DFT results

[optB86b-vdW] ordered Sn0.625Ge0.375O (Cm) (remark: doubtful: it includes the strain energy of another functional's geometry): E_f = -1.4 eV atom⁻¹
[DFT (LDA)] Cu3SSe2 (P4/nmm) (remark: doubtful: it includes the strain energy of another functional's geometry): E_f = -0.1 eV atom⁻¹
[DFT-PBE] ordered Ge1.5Si1.5N4 (P-6) (remark: doubtful): E_f = -0.6 eV atom⁻¹
[rev-vdW-DF2] ordered Sn2.5Ge0.5C2 (P3m1): E_f = 0.8 eV atom⁻¹
[PBE+U] CsYV2O7 (Pmc21): E_f = -2.8 eV atom⁻¹
[DFT-PBE] In2GaPSb2 (Imm2): E_f = -0.1 eV atom⁻¹
[DFT-PBEsol] CoPt (Pm-3m): E_f = 0.1 eV atom⁻¹; vs expt.: CoPt (P4/mmm): formation enthalpy = -0.13 eV/atom (thermochemical compilation)
[DFT (LDA)] Ca2N (R-3m) (remark: doubtful: it includes the strain energy of another functional's geometry): E_f = -1.0 eV atom⁻¹